Simulation summary

formula  space group  system  theory  remark  result  experiment
NaBiTi₂O₆ (sodium bismuth titanate)  R3  -  HSE06  -  calculated smallest direct gap 4.157 eV  Na0.5Bi0.5TiO3 (alloy, R3c): optical gap 3.03 eV (ceramic, direct-gap Tauc extrapolation, UV-visible Tauc plot)
Ga2S3  R-3c  -  SevenNet-l3i5 (machine-learned potential)  -  formation energy -0.47 eV/atom  Ga2S3 (Cc): formation enthalpy -516 kJ/mol (298 K, thermochemical tables)
HfZr₃O₈  P-4m2  +1.5% biaxial strain in the (001) plane  PET-OMat-S (machine-learned potential)  -  volume 11.8 Å³/atom  -
Ba₃Ni₄Sn₈  C2/m  -  PBE  -  volume 25.1 Å³/atom  -
Mg₂AsO₅  Pnnm  -3% uniaxial strain along [010]  SevenNet-0 (machine-learned potential)  -  volume 13.5 Å³/atom  -
Mg₁₄ZnAl  Amm2  -  PBE  -  density of states within about 0.4 eV of the Fermi level 0.375 states/eV per atom  -
Pb₂SnTiO₆  Imm2  -  PBE  -  density 8.254 g/cm³; mean distance to the nearest neighbour 2.052 Å; lattice constant a 5.792 Å; lattice constant b 8.066 Å; lattice constant c 5.829 Å; mean distance from the Sn site to its 6 nearest neighbours 2.093 Å  -
YAlO₃ (yttrium orthoaluminate)  R32  -  r²SCAN  -  volume 11.4 Å³/atom  YAlO3 (P63/mmc): volume 12.34 Å³/atom (diffraction)
InGaNAs  P3m1  -  PET-MAD-S 1.6 (machine-learned potential)  -  elastic constant C44 30.39 GPa; Poisson's ratio (Hill average) 0.376; Vickers hardness (empirical estimate) 3.208 GPa; longitudinal speed of sound in a polycrystal 4.222 km/s; transverse speed of sound in a polycrystal 1.885 km/s; elastic Debye temperature 237.3 K  -
Sc₄AlN₅  I4/mmm  -  PBEsol  -  lattice constant a 3.127 Å; lattice constant c 21.91 Å; density 4.292 g/cm³; mean distance to the nearest neighbour 2.136 Å  -
alpha-SnO  P4/nmm  -  PBE  -  density of states within about 0.2 eV of the Fermi level 0.033 states/eV per atom  -
SnZnS₂  Pm  -4.5% biaxial strain in the (010) plane  r²SCAN+rVV10  doubtful: the gap is so narrow that the bands may be crossed or inverted  calculated smallest direct gap 0.384 eV  -
HfZr₂SnO₈  Amm2  +1% biaxial strain in the (010) plane  PBE  -  volume 11.7 Å³/atom  -
Sn3Si7  R3m  -2.4% biaxial strain in the (0001) plane, other dimensions held  PET-OMat-S (machine-learned potential)  without LO-TO splitting  highest zone-center phonon 479 cm-1  -
Cu (copper)  Fm-3m  -  PBE  -  volume 11.9 Å³/atom  volume 11.50 Å³/atom (diffraction)
AlB₂N₃  Cmcm  -  LDA  doubtful  hole mass (harmonic mean over directions) 1.069 m_e  -